{"formula": "ordered Mg₀.₇₅Zn₀.₂₅O", "sg": "Pmm2, #25", "case": "pressure: 12 GPa", "xc": "r²SCAN", "lattice constant a [Å]": 3.406, "lattice constant b [Å]": 4.124, "lattice constant c [Å]": 5.862, "density [g/cm³]": 4.081, "mean distance to the nearest neighbour [Å]": 1.955, "shortest distance from Mg to its first shell of neighbours [Å]": 1.944}
{"formula": "Ge₃S₅Se", "sg": "Cm, #8", "xc": "r2SCAN+rVV10", "volume [Å³/atom]": 20.4}
{"formula": "MoCu₂Ag intermetallic", "sg": "P4/mmm, #123", "case": "using the MoPt₂Ag cell parameters", "xc": "GGA-PBEsol", "remark": "doubtful", "Drude plasma energy (along c) [eV]": 3.626}
{"formula": "MoGe₂ (molybdenum digermanide)", "sg": "P6₂22, #180", "lab value": "MoGe2 (Pnma): volume 15.65 Å³/atom (diffraction)", "xc": "HISS", "volume [Å³/atom]": 14.6}
{"formula": "potassium zinc tin telluride K₂ZnSnTe₄", "sg": "I4̄2m, #121", "xc": "GGA-PBEsol", "hole mass (harmonic mean over directions) [m_e]": 0.568, "shear modulus (Hill average) [GPa]": 11.43, "Young's modulus (Hill average) [GPa]": 28.80, "elastic constant C11 [GPa]": 33.61, "elastic constant C12 [GPa]": 13.59, "elastic constant C13 [GPa]": 8.76}
{"formula": "TaV2W3C3", "sg": "P3m1", "case": "on the lattice of TaNb2W3C3", "xc": "rSCAN", "density of states within about 0.2 eV of the Fermi level [states/eV per atom]": 0.432}
{"formula": "ZrFeRhGa intermetallic", "sg": "F4̄3m, #216", "case": "pressure: 12 GPa", "xc": "HSE", "volume [Å³/atom]": 13.7}
{"formula": "scandium aluminum oxide Sc₃AlO", "sg": "Pm3̄m, #221", "xc": "GGA-PBEsol", "volume [Å³/atom]": 16.3}
{"formula": "titanium tantalum aluminum carbide Ti₂TaAlC₂", "sg": "P3m1, #156", "xc": "r2SCAN+rVV10", "density of states within about 0.4 eV of the Fermi level [states/eV per atom]": 0.313}
{"formula": "Ni₂B (dinickel boride)", "sg": "I4/mcm, #140", "xc": "LAK", "density of states within about 0.2 eV of the Fermi level [states/eV per atom]": 0.585}
{"formula": "Sn5SSe2Te2", "sg": "R3m", "xc": "r²SCAN", "remark": "doubtful: this method may have relaxed the cell to another structure than the given one", "lowest optical phonon at the zone centre (negative if imaginary) [cm⁻¹]": 29.38}
{"formula": "Sr₃Al₂O₆ (tristrontium aluminate)", "sg": "I4/mmm, #139", "case": "+0.8% biaxial strain parallel to (001)", "xc": "PET-OMAD-S+D3(BJ) (machine-learned potential)", "mean lattice thermal conductivity at 300 K [W/(m K)]": 8.379, "lattice thermal conductivity across the c axis at 300 K [W/(m K)]": 9.539, "lattice thermal conductivity along the c axis at 300 K [W/(m K)]": 6.060, "mean lattice thermal conductivity at 300 K with a single isotope of each element [W/(m K)]": 8.405}
{"formula": "MgSrS₂O₈", "sg": "R3̄, #148", "case": "+3% biaxial strain parallel to (0001)", "xc": "HSE", "remark": "without LO-TO splitting", "highest zone-center phonon frequency [cm-1]": 1198}
{"formula": "rubidium thallium iodide Rb₂TlI₃", "sg": "Immm, #71", "xc": "DFT-LDA", "volume [Å³/atom]": 43.2}
{"formula": "In₃AlP₂Sb₂", "sg": "Cm, #8", "xc": "r2SCAN+SOC", "hole mass (harmonic mean over directions) [m_e]": 0.113, "energy of mixing from Al2PSb and In2PSb in the Cm structure [meV/atom]": 6.236}
{"formula": "V₃Pd₂ intermetallic", "sg": "I4/mmm, #139", "xc": "r2SCAN+SOC", "density of states within about 0.2 eV of the Fermi level [states/eV per atom]": 0.841}
{"formula": "wolframite-type indium vanadate", "sg": "P2/c, #13", "case": "-1.5% biaxial strain parallel to (001)", "xc": "AM05", "computed smallest direct gap [eV]": 1.650}
{"formula": "L12 Ni3Ge", "sg": "Pm-3m", "case": "+1.6% uniaxial strain along [111]", "xc": "DFT-LDA", "density of states within about 0.2 eV of the Fermi level [states/eV per atom]": 0.565, "mean Fermi velocity [10⁵ m/s]": 1.469, "energy relative to the unstrained cell [meV/atom]": 2.579, "uniaxial stress, positive in tension [GPa]": 4.915}
{"formula": "Ca2Rh3Zn", "sg": "R-3m", "xc": "MS-B86bl", "volume [Å³/atom]": 18.0}
{"formula": "CsTlTiF6", "sg": "P312", "xc": "B3PW91", "computed smallest direct gap [eV]": 5.633}
{"formula": "magnesium manganese phosphide MgMnP", "sg": "P4/nmm, #129", "xc": "GGA-PBEsol", "formation energy [eV/atom]": -0.56}
{"formula": "Ga₃Ni₃RuFe₂Mn₃", "sg": "Imm2, #44", "xc": "HSE", "remark": "doubtful", "energy of mixing from MnRuNiGa and MnFeNiGa in the F-43m structure [meV/atom]": 9.089}
{"formula": "Hg₂CdTeSSe", "sg": "P2₁, #4", "xc": "PET-MAD-S 1.6 (machine-learned potential)", "formation energy [eV/atom]": -0.38}
{"formula": "lead cadmium telluride PbCd₃Te₄", "sg": "Cm, #8", "xc": "r2SCANh", "computed band gap [eV]": 1.58}
{"formula": "wurtzite mercury sulfide", "lab value": "HgS (α (cinnabar, hexagonal), P3121): band gap 2.0 eV", "xc": "HSE", "computed band gap [eV]": 0.52}
{"formula": "lanthanum gold selenide LaAuSe₂", "sg": "Pnnm, #58", "xc": "PET-OMat-S (machine-learned potential)", "formation energy [eV/atom]": -1.29}
{"formula": "CClN", "sg": "Pmmn, #59", "lab value": "a = 3.977, b = 5.684, c = 5.74 Å (diffraction, on the paper's own axes)", "xc": "HSE06+D3", "lattice constant a [Å]": 3.988, "lattice constant b [Å]": 5.703, "lattice constant c [Å]": 5.675, "density [g/cm³]": 1.582, "mean distance to the nearest neighbour [Å]": 1.306, "shortest distance from C to its first shell of neighbours [Å]": 1.157}
{"formula": "zircon-type lutetium phosphate", "sg": "I4₁/amd, #141", "case": "pressure: 16 GPa", "lab value": "LuPO4 (I41/amd) at ambient pressure: volume 11.45 Å³/atom (diffraction)", "xc": "PET-MAD-S 1.6+D3(BJ) (machine-learned potential)", "volume [Å³/atom]": 10.4}
{"formula": "MnNi₃ intermetallic", "sg": "R3̄m, #166", "lab value": "MnNi3 (Cu3Au type, Pm-3m): saturation moment per atom 1.1 μB (0 K, ordered)", "xc": "SOGGA11", "net magnetic moment [μB/atom]": 1.23}
{"formula": "SnGe2SiO8", "sg": "Immm", "xc": "GGA-PBEsol", "formation energy [eV/atom]": -1.97}
{"formula": "Sc₃Pd₂Ni intermetallic", "sg": "P4/mmm, #123", "case": "-2% axial strain in the [110] direction", "xc": "r²SCAN", "volume [Å³/atom]": 17.0}
{"formula": "cesium lithium iridium chloride Cs₂LiIrCl₆", "sg": "Fm3̄m, #225", "xc": "DFT-LDA", "remark": "doubtful: it includes the strain energy of another functional's geometry", "formation energy [eV/atom]": -1.60}